Measurements on MgSiO3 (enstatite, Pbca) find a band gap of 8.8 eV (300 K, normal-incidence specular reflectance). akimotoite (MgSiO3) (R-3) was studied in hybrid DFT (HSE06), where its calculated least direct gap equals 8.25 eV.
Experimentally, CuInS2 (I-42d) has a band gap of 1.5 eV (tetragonal, direct). Within hybrid DFT (HSE06), chalcopyrite CuInS2 (I-42d) is found to have a calculated least direct gap of 1.20 eV.
Sr2O(CN2) (R-3m) was studied in hybrid DFT (HSE06), where its calculated least direct gap equals 5.06 eV.
In the lab, Cu2CdSnS4 (I-42m) shows a band gap of 1.4 eV (tetragonal). Within DFT (r2SCAN), stannite Cu2CdSnS4 (I-42m) is found to have a calculated least direct gap of 0.25 eV.
Measurements on Al0.8Ga0.2Sb (alloy, F-43m) find a band gap of 1.49 eV (300 K, cast ingot, p-type 8.6e17 to 2.8e18 cm-3, optical). GaAl4Sb5 (Imm2) was studied in hybrid DFT (HSE06), where its calculated least direct gap equals 1.85 eV and its calculated band gap with spin-orbit coupling equals 1.38 eV.
CaGe2O5 (P-1) was studied in hybrid DFT (HSE06), where its calculated least direct gap equals 4.65 eV.
Within hybrid DFT (HSE06), Sr2Ca2Sb2O (I4/mmm) is found to have a calculated least direct gap of 1.56 eV.
Within hybrid DFT (HSE06), Cd2Ge2As3P (C2) is found to have a calculated least direct gap of 0.73 eV, a density of 5.29 g/cm³ and an energy above competing phases of 3 meV/atom.
K2HgGeTe4 (I-42m) was studied in hybrid DFT (HSE06), where its calculated least direct gap equals 1.07 eV.
Measurements on Sr2PbO4 (Pbam) find a band gap of 1.75 eV (orthorhombic Pbam, powder, 300 K, UV-Vis diffuse reflectance). Sr2PbO4 (Pbam) was studied in hybrid DFT (HSE06), where its calculated least direct gap equals 2.83 eV.
La2InO2 (I4/mmm) was studied in DFT (r2SCAN), where its calculated least direct gap equals 0.37 eV.
In experiments on Cu2MnGeS4 (Pmn21), the band gap is 1.9 eV, the band gap is 2.21 eV and the density is 4.0999 g/cm³ (orthorhombic, X-ray density). Cu2MnGeS4 (Pmn2_1) was studied in hybrid DFT (HSE06), where its calculated least direct gap equals 2.14 eV, its calculated band gap with spin-orbit coupling equals 2.13 eV, its density equals 4.07 g/cm³ and its energy above competing phases equals -16 meV/atom.
Within hybrid DFT (HSE06), TlYSe2 (R-3m) is found to have a calculated least direct gap of 2.58 eV and a calculated band gap with spin-orbit coupling of 1.62 eV.
Within r2SCAN+U+rVV10, lepidocrocite (FeO(OH)) (Cmc2_1) is found to have a calculated least direct gap of 2.36 eV.
Within hybrid DFT (HSE06), Cd2OTe (I-42d) is found to have a calculated least direct gap of 0.61 eV.
MgGaAlS4 (I-4) was studied in hybrid DFT (HSE06), where its calculated least direct gap equals 4.32 eV.
Within hybrid DFT (HSE06), Sn2O3 (P2_1/c) is found to have a calculated least direct gap of 2.65 eV, a density of 6.18 g/cm³ and an energy above competing phases of 10 meV/atom.
Li2Ba2CeO5 (C2/m) was studied in hybrid DFT (HSE06), where its calculated least direct gap equals 4.31 eV, its density equals 5.64 g/cm³ and its energy above competing phases equals 5 meV/atom.
Hf3GeO8 (I-42m) was studied in DFT (r2SCAN), where its calculated least direct gap equals 5.40 eV.
VS (P6_3/mmc) was studied in hybrid DFT (HSE06), where its calculated least direct gap equals 2.76 eV.
rhombohedral Al4C3 was studied in hybrid DFT (HSE06), where its calculated least direct gap equals 2.90 eV.
Fe3B7O13I (R3c) was studied in r2SCAN+U, where its calculated least direct gap equals 3.41 eV.
Within r2SCAN+U, NaMn2O4 (Pnma) is found to have a calculated least direct gap of 0.81 eV.
In the lab, YS2 (phase not stated) shows a density of 4.35 g/cm³ (x-ray). YS2 (P2_1/c) was studied in r2SCANh, where its calculated least direct gap equals 2.07 eV, its calculated band gap with spin-orbit coupling equals 1.21 eV, its density equals 4.20 g/cm³ and its energy above competing phases equals 22 meV/atom.